First-principles data

Sc3B5As4P4 (Pm, No. 6) by PET-OMat-S (machine-learned potential) -> V/N 17.3 Å³ per atom
InGaAl2O6 (Cm, No. 8) by PBEsol -> V/N 10.8 Å³ per atom
InAlSb2 (P-4m2, No. 115) by PBE -> V/N 32.9 Å³ per atom
rock salt SnS (Fm-3m, No. 225) by PBEsol -> V/N 23.6 Å³ per atom; vs lab value: volume 24.39 Å³/atom (diffraction)
HfSeS (Cm, No. 8) by PET-OMat-S+D3(BJ) (machine-learned potential) -> V/N 23.1 Å³ per atom
InAlN2 (Cm, No. 8) by r2SCAN -> V/N 12.8 Å³ per atom
CuGaAl (F-43m) by PET-OMat-S (machine-learned potential) -> V/N 16.1 Å³ per atom
Ta2NbGe4Si2 (C222, No. 21) by PET-OMat-S (machine-learned potential) -> V/N 15.9 Å³ per atom
InGaNSb (R3m) by MACE-MPA-0 (machine-learned potential) -> V/N 22.2 Å³ per atom
In3PAs2 (Pmm2) by PBEsol -> V/N 27.2 Å³ per atom
BaSrSnTiO6 (F-43m, No. 216) by SevenNet-0+D3(BJ) (machine-learned potential) -> V/N 13.2 Å³ per atom
CuTe2I (P21/c, No. 14) by PET-OMAD-S (machine-learned potential) -> V/N 30.4 Å³ per atom; vs lab value: volume 30.99 Å³/atom (diffraction)